Computed values

formula & space group & system & observed & method & remark & result \\
\hline
alpha-WP₂ & - & (100) face, 3.7 Å film & - & PBEsol & - & work function 4.7 eV \\
TaNbW2 & C2/c & (001) surface, 4.6 Å film & - & LDA & - & density of states within about 0.2 eV of the Fermi level 1.307 states/eV per atom \\
Nb1 O4 Ti1 & #30 & (010) face, 7.0 Å film & - & PBE & - & work function 4.5 eV \\
Cl1 O1 V1 & #59 & two-dimensional structure, 2 layers & - & r2SCAN+D3(BJ) & - & electron affinity 5.5 eV \\
Bi2 Sr1 Zr1 & #166 & (112̄0) face, 4.3 Å film & - & PBEsol & - & surface energy 0.6 J/m² \\
C1 Ge3 Si4 & #6 & - & - & GFN1-xTB (tight binding) & - & density of states within about 0.4 eV of the Fermi level 0.225 states/eV per atom; energy of mixing from SiGe and SiC in the Ama2 structure 38.43 meV/atom \\
cassiterite (SnO₂) & - & N substituting for O, under +3% of biaxial strain in the (001) plane, 25% N & - & r2SCAN & - & net spin moment of the cell 1 μB; largest spin moment on one atom 0.620 μB \\
C4 Cr2 Nb5 Ti1 & #6 & - & - & PBE & - & density of states within about 0.4 eV of the Fermi level 0.605 states/eV per atom \\
ordered AlAs₀.₂₅P₀.₇₅ & #215 & - & - & PBE & - & volume 21 Å³ per atom \\
K4 Pd1 Pt1 & #166 & (112̄0) face, 8.0 Å film & - & HSE06@PBE & - & electron affinity 2.3 eV \\
ordered ZnS₀.₅Se₀.₅ & #5 & - & - & PBEsol & - & volume 21 Å³ per atom \\
3R-MoTe2 & R3m & - & MoTe2 (P21/m): formation enthalpy = -84 kJ/mol, or -0.2902 eV/atom (powder, 298.15 K, quoted from O'Hare and Hope) & PW91 & doubtful: it includes the strain energy of another functional's geometry & formation energy -0.3 eV per atom \\
I3 P1 & #148 & - & I3 P1 (hexagonal, P63): density = 4.18 g/cm³ (X-ray density) & PBE+D3(BJ) & - & lattice constant a 6.990 Å; density 4.807 g/cm³ \\
S2 Zr1 & #14 & (010) face, 9.5 Å film & S2 Zr1 (P-3m1): ionisation energy = 6.9 eV (single crystal, (001) face, photoemission threshold) & vdW-DF-cx & - & ionization energy 3.9 eV \\
As1 Bi1 Li2 O6 & #146 & - & - & B3LYP & - & computed band gap 3.2 eV \\
ordered Al₀.₂₅In₀.₇₅P & #215 & neutral Al antisite on the P site, 32-atom cell & Al0.25In0.75P (alloy, P63mc): band gap = 2.05 eV (nanostructure, 300 K, cathodoluminescence) & PBE & doubtful: the moment doesn't fit the electron count, so bands are partly filled on this k-mesh & computed widest gap near the Fermi level 0.475 eV; computed gap between filled and empty levels 0.000 eV \\